Simulation summary

Compound; Space group; System; measured; Method; Result
NaLiTe; Pnma; Br substituting for Te, 1 in 8; -; GGA-PBEsol; "cell parameter a 7.673 angstrom; cell length b 4.566 angstrom; c 8.329 angstrom; average bond length at the dopant site (9 nearest neighbors) 3.085 angstrom; lattice volume change on a per-atom basis 1.291 %"
Sc3Ir6Al2Ga19; C2; close dopant pair; -; r²SCAN; "cell parameter a 5.862 angstrom; cell length b 19.76 angstrom; c 9.284 angstrom; shortest Al–Al distance 2.838 angstrom"
SnAt2; C2/m; -; -; r²SCAN+rVV10; "cell parameter a 7.850 angstrom; cell length b 4.536 angstrom; c 14.71 angstrom; volumetric mass density 6.942 g/cm3; mean nearest-neighbour distance 3.262 angstrom; average nearest-neighbor distance around Sn (CN = 6) 3.263 angstrom"
MgCd2SeTe2; Imm2; point defect Ga_Cd (next to 2 Se and 2 Te), site fraction 1/10; -; r²SCAN; "cell parameter a 4.494 angstrom; cell length b 4.560 angstrom; c 18.86 angstrom; average bond length at the dopant site (4 nearest neighbors) 2.697 angstrom; lattice volume change on a per-atom basis -0.196 %"
SnGeTe3; Ima2; point defect Bi_Sn, site fraction 1/6; -; GGA-PBEsol; "cell parameter a 4.176 angstrom; cell length b 12.58 angstrom; c 11.84 angstrom; average bond length at the dopant site (6 nearest neighbors) 3.122 angstrom; lattice volume change on a per-atom basis 0.268 %"
CuIn3P2S2; P-4m2; -; -; r²SCAN; "cell parameter a 4.081 angstrom; c 11.26 angstrom; volumetric mass density 4.731 g/cm3; mean nearest-neighbour distance 2.457 angstrom; average nearest-neighbor distance around In (CN = 4) 2.528 angstrom"
ZrRu2Sn; P4/mmm; -; -; r²SCAN; "cell parameter a 4.479 angstrom; c 3.320 angstrom"
Pt4Cu3Al; C2/m; -; -; r²SCAN; "cell parameter a 5.621 angstrom; cell length b 5.617 angstrom; c 7.433 angstrom"
CdBi2; I4122; point defect Ag_Cd, site fraction 1/8; -; r²SCAN; "cell parameter a 8.869 angstrom; c 5.254 angstrom; average bond length at the dopant site (4 nearest neighbors) 2.897 angstrom; lattice volume change on a per-atom basis -1.589 %"
WMoRuIr; Pmmm; point defect Pd_Ru, site fraction 1/8; -; r²SCAN; "cell parameter a 3.861 angstrom; cell length b 3.905 angstrom; c 3.914 angstrom; average bond length at the dopant site (12 nearest neighbors) 2.774 angstrom; lattice volume change on a per-atom basis 0.146 %"
Ga6P5As; P31m; point defect Ge_P (site 1 of 2), site fraction 1/15; -; r²SCAN; "cell parameter a 6.711 angstrom; c 6.392 angstrom; average bond length at the dopant site (4 nearest neighbors) 2.400 angstrom; lattice volume change on a per-atom basis 0.681 %"
Cs2CaCd2O4; C2/m; point defect Se_O (6-fold site), site fraction 1/12; -; HSE06; "cell parameter a 14.62 angstrom; cell length b 3.845 angstrom; c 9.840 angstrom; average distance from the dopant site to its nearest neighbor 2.498 angstrom; lattice volume change on a per-atom basis 8.605 %"
GaSnBi; -; (110) film, about 12 Å thick; -; GGA-PBEsol; "cell parameter a 4.864 angstrom; cell length b 12.71 angstrom; mean nearest-neighbour distance 3.011 angstrom; distance between the outermost atomic planes 9.640 angstrom"
Gd2S3-type Y2O3; Pnma; -; Y2O3 (cubic, Ia-3): density 5.03 g/cm³ (theoretical density); HSE06; "cell parameter a 5.955 angstrom; cell length b 3.306 angstrom; c 12.94 angstrom; volumetric mass density 5.889 g/cm3; mean nearest-neighbour distance 2.257 angstrom; shortest interatomic distance d_min 2.213 angstrom"
KGaSb4; Pnma; -; a = 10.347, b = 4.201, c = 17.807 Å (synchrotron powder XRD, on the paper's own axes); r²SCAN; "cell parameter a 10.53 angstrom; cell length b 4.242 angstrom; c 17.97 angstrom"
MgScPtCu; F-43m; point defect Ga_Pt, site fraction 1/8; -; r²SCAN; "cell parameter a 6.402 angstrom; average bond length at the dopant site (8 nearest neighbors) 2.802 angstrom; lattice volume change on a per-atom basis 0.346 %"
Cu3Al; I4/mmm; point defect Pd_Cu (site 2 of 2), with 6.67% palladium; -; r²SCAN; "cell parameter a 3.685 angstrom; c 7.218 angstrom; average bond length at the dopant site (12 nearest neighbors) 2.616 angstrom; lattice volume change on a per-atom basis 1.685 %"
MgPd5Al4; P4/mmm; -; -; r²SCAN; "cell parameter a 3.049 angstrom; c 15.65 angstrom; volumetric mass density 7.585 g/cm3; mean nearest-neighbour distance 2.632 angstrom; shortest interatomic distance d_min 2.587 angstrom"
Ge2N2O; Cmc21; point defect Br_O, with 25% bromine; -; r²SCAN; "cell parameter a 9.956 angstrom; cell length b 5.837 angstrom; c 5.136 angstrom; average bond length at the dopant site (2 nearest neighbors) 2.477 angstrom; lattice volume change on a per-atom basis 8.123 %"
Zn2GeTe4; C2; -; -; GGA-PBEsol; "cell parameter a 8.302 angstrom; cell length b 11.70 angstrom; c 5.871 angstrom; volumetric mass density 5.872 g/cm3; mean nearest-neighbour distance 2.620 angstrom; average nearest-neighbor distance around Zn (CN = 4) 2.640 angstrom"
Ag2CdSiS3Te; Cm; P substituting for Te, 1 in 4; -; r²SCAN; "cell parameter a 8.158 angstrom; cell length b 7.881 angstrom; c 7.128 angstrom; average bond length at the dopant site (4 nearest neighbors) 2.396 angstrom; lattice volume change on a per-atom basis -2.188 %"
Zr3SSe3Te2; P3m1; Sc substituting for Zr (site 3 of 3), 1 in 12; -; r²SCAN+D3(BJ); "cell parameter a 3.824 angstrom; c 18.73 angstrom; average bond length at the dopant site (6 nearest neighbors) 2.656 angstrom; lattice volume change on a per-atom basis -1.641 %"
PtS2; Pbca; -; PtS2 (hexagonal, P-3m1): density 7.66 g/cm³ (powder); r²SCAN+rVV10; "cell parameter a 5.434 angstrom; cell length b 5.519 angstrom; c 8.002 angstrom; volumetric mass density 7.174 g/cm3; mean nearest-neighbour distance 2.182 angstrom; average interlayer distance d 4.001 angstrom"
La2Pt3InSi4; C222; -; -; r²SCAN; "cell parameter a 6.092 angstrom; cell length b 6.101 angstrom; c 10.26 angstrom"